First-principles data

crystal	symmetry	system	functional	calculated minimum direct band gap [eV]	observed
InGaS2	R3m	sheet, 3 layers	r2SCAN+rVV10	1.524	-
SnPbSeTe(112̄0)	R3m	film thickness 8.8 Å	DFT (PBE)	0.814	-
GaSe (gallium selenide)	P6̄m2	atomically thin sheet, 4-layer	HSE06@PBE	1.780	bulk GaSe (P-6m2): smallest direct gap 2.13 eV (10 K, quoted from Cingolani 1988)
Bi₄SeTe₅	Pm	-	PBE+D3(BJ)	0.299	-